Crystal  Symmetry  Case  Theory  Remark  Result  observed
PtPdSe₂S₂  C2/m  -  TPSS  -  calculated band gap 0.2 eV  -
ZnFePO₅  P-1  -  DFT-r2SCAN  -  largest spin moment on one atom 3.944 μB  -
Fe₂Pt  -  (001) surface slab, thickness ≈ 11 Å  DFT (LDA)  -  net magnetic moment 1.9 μB/atom  -
ZrTiGeSi3  C2221  neutral Zr-on-Ge antisite, 36-atom cell, from the pure elements  PET-OMat-S (machine-learned potential)  -  formation energy 0.7 eV  -
perovskite calcium ruthenium trioxide  -  -  PBEsol+DMFT  -  largest lasting moment of a d shell in the paramagnet 1.317 μB; largest instantaneous moment of a d shell 1.905 μB; mass enhancement of the quasiparticles 2.871  -
TiMo2Al8  Cm  Fe substituting for Mo (next to 12 Al), 1 in 10  DFT-HSE06  doubtful: it includes the strain energy of another functional's geometry  substitution energy 1.3 eV  -
magnesium hafnate (MgHfO₃)  R-3  (10-11) surface plane, thickness t = 13.1 Å  HSEsol  doubtful: it includes the strain energy of another functional's geometry  surface energy 1.7 J/m2  -
Mg4HfAg5  P4/mmm  -  DFT-PBEsol  -  formation energy -0.2 eV/atom  -
In₂Al  C2/c  -  r2SCAN+D3(BJ)-ATM+SOC  -  volume 23 Å³/atom  -
Sc₂Rh₅CuB₂  P4/mbm  C atom occupying a B lattice site (C(B)), 1 of 8 replaced  MS-B86bl  doubtful: it includes the strain energy of another functional's geometry  substitution energy 1.9 eV  -
ScZr₁₂Al₃  P4/mmm  neutral vacant Zr site (Va(Zr)) (site 4 of 5), 32-atom host supercell  OFR2  -  density of states within about 0.4 eV of the Fermi level 1.075 states/eV per atom  -
Rh₅Sn₇  I4mm  neutral Sn antisite on the Rh site (Sn(Rh)) (10-fold site), 36-atom host supercell  OFR2  -  density of states within about 0.4 eV of the Fermi level 0.356 states/eV per atom  -
Hf3N2O3  Cmc21  neutral N vacancy (3-fold site), 32-atom cell, from the pure elements  DFT-HSE06  -  formation energy 4.8 eV  -
TiMnRhGe  -  (110) surface slab, ≈13 Å thick, Ge → Pb substitution at the outermost Ge sites  HSEsol  doubtful: this k-mesh is coarse for a metal  work function 4.4 eV  -
Sr₃Si₂As₄  C2/c  -  PET-OMat-S+D3(BJ) (machine-learned potential)  -  volume 26 Å³/atom  volume = 26.78 Å³/atom (diffraction)
Sr₂Au₃Al₆  P31m  La atom occupying a Sr lattice site (La(Sr)), 1 of 6 replaced  DFT-PBEsol  -  substitution energy -0.5 eV  -
Ir₂AuZn₃  P4/mmm  -  DFT-r2SCAN  -  volume 14 Å³/atom  -
ScNiZn4  Pmma  Ta substituting for Sc, 1 in 4  MACE-MPA-0 (machine-learned potential)  -  substitution energy 1.7 eV  -
(100)-oriented RuGeSi surface  P4/nmm  thickness t = 10.2 Å  rev-vdW-DF2  doubtful: it includes the strain energy of another functional's geometry  surface energy 1.4 J/m2  -
ordered In₁.₅Al₁.₅N₂P  P1  neutral vacant Al site (Va(Al)) (site 2 of 3), 24-atom host supercell  DFT-HSE06  -  calculated widest gap near the Fermi level 0.653 eV; calculated gap between filled and empty levels 0.653 eV; net spin moment of the cell 1 μB; largest spin moment on one atom 0.190 μB  -
(001)-oriented Pt₆AuCu₅ surface  Immm  thickness t = 11.6 Å  DFT-PBEsol  doubtful  density of states within about 0.2 eV of the Fermi level 1.012 states/eV per atom  -
CrB-type niobium monoboride  -  Pd atom occupying a Nb lattice site (Pd(Nb)), 1 of 14 replaced  DFT-HSE06  -  substitution energy 2.8 eV  -
(110)-oriented HfZrAg surface  I4mm  thickness t = 6.8 Å  DFT-PBEsol  -  work function 3.8 eV  -
Pt₆Ir₄AlCo  Amm2  -  DFT (LDA)  not the ground state  density of states within about 0.4 eV of the Fermi level 1.308 states/eV per atom; spin polarisation near the Fermi level -10.45 %; largest spin moment on one atom 1.593 μB  -
ordered GaP₀.₇₅Sb₀.₂₅  I-42m  neutral vacant P site (Va(P)) (site 1 of 2), 32-atom host supercell  MS0  doubtful  net spin moment of the cell 0.333 μB; largest spin moment on one atom 0.047 μB  -
Ca₃CuRhO₆  C2/c  neutral Li interstitial (Liᵢ), 44-atom host supercell  DFT-PBEsol  -  largest shift of a host atom 0.296 Å  -
WReS₄  Pmmn  two-dimensional structure, 1L nanosheet  rVV10  -  cleavage energy 0.5 J/m2  -
LaAsS  Pnma  neutral As-on-S antisite, 48-atom cell, from the pure elements  DFT-HSE06  doubtful: it includes the strain energy of another functional's geometry  formation energy 2.9 eV  -
BaSr3TiCoO8  Amm2  -  PET-OMat-S (machine-learned potential)  -  bulk modulus 109 GPa  -
ZrFe4SiGe  Cmmm  -  DFT-PBEsol  -  mean distance from Ge to its 6 nearest neighbours 2.362 Å  -
Na₄UO₅  I4/m  neutral Na self-interstitial (Naᵢ), 40-atom host supercell  DFT-PBEsol  -  net spin moment of the cell 1 μB; largest spin moment on one atom 0.211 μB  -
Ba2In2O5  Ima2  Cd substituting for In (6-fold site), 1 in 8  DFT-PBEsol  -  calculated widest gap near the Fermi level 1.004 eV; calculated gap between filled and empty levels 0.000 eV  Ba2In2O5 (Ima2): optical gap = 2.94 eV (at an unstated temperature, by diffuse reflectance spectroscopy, on a polycrystal)